Q: What does GGA-PBEsol give for WCo₃ (P4/mmm, tetragonal)?
A: The density is 12.78 g/cm³, the mean distance to the nearest neighbour is 2.494 Å, the lattice constant a is 2.615 Å, the lattice constant c is 13.71 Å and the mean distance from the W site to its 8 nearest neighbours is 2.611 Å.

Task: estimate the r²SCAN result for Ba₂TcO₄ (I4/mmm, tetragonal).
Answer: lattice constant a 3.949 Å, lattice constant c 13.63 Å, density 6.821 g/cm³ and mean distance to the nearest neighbour 2.219 Å
As measured, it has a = 4.011, c = 13.4 Å (X-ray powder diffraction).

Q: What does WC give for MnP-type NiSi (Pnma) (+3.6% shear strain between [001] and [100])?
A: The density of states within about 0.2 eV of the Fermi level is 0.278 states/eV per atom.

Task: estimate the SevenNet-l3i5 (machine-learned potential) result for Zr₂MnPt₉ (P4/mmm, tetragonal).
Answer: lowest optical phonon at the zone centre (negative if imaginary) 53.67 cm⁻¹

Task: estimate the MS2 result for GaAlPAs (Pmm2, orthorhombic) ((001) biaxial strain, ε = -1%).
Answer: volume 21.5 Å³/atom

Task: estimate the r²SCAN result for InGaBi₂ (C2/m, monoclinic) ((001) biaxial strain, ε = +0.8%).
Answer: lattice constant a 7.016 Å, lattice constant b 5.472 Å, lattice constant c 11.97 Å, density 8.713 g/cm³, mean distance to the nearest neighbour 2.895 Å and shortest distance from In to its first shell of neighbours 2.842 Å

Task: estimate the GGA-PBEsol result for InAl₇P₂As₆ (Pm, monoclinic).
Answer: calculated smallest direct gap 1.352 eV

Task: estimate the r2SCAN+D3(BJ) result for TiVPtS₆ (Cm, monoclinic) (biaxially strained by -3% in the (010) plane, cell otherwise fixed).
Answer: largest spin moment on one atom 1.168 μB, energy relative to the unstrained cell 13.30 meV/atom and mean in-plane stress, positive in tension -3.966 GPa

Task: estimate the r2SCAN+D3(BJ) result for Ca₂PbI₆ (P-31m, trigonal).
Answer: elastic constant C13 7.05 GPa, elastic constant C33 17.04 GPa, elastic constant C44 5.33 GPa and Poisson's ratio (Hill average) 0.267

Task: estimate the PET-OMat-S (machine-learned potential) result for Hf₄ZnIn₃ (I4/mmm, tetragonal) (remark: without LO-TO splitting).
Answer: highest zone-center phonon 171 cm-1

Task: estimate the r²SCAN result for BaEr₂MnO₅ (Immm, orthorhombic).
Answer: formation energy -3.14 eV/atom

Task: estimate the RS-DDH result for GaSCl (P3m1, trigonal).
Answer: calculated band gap 4.49 eV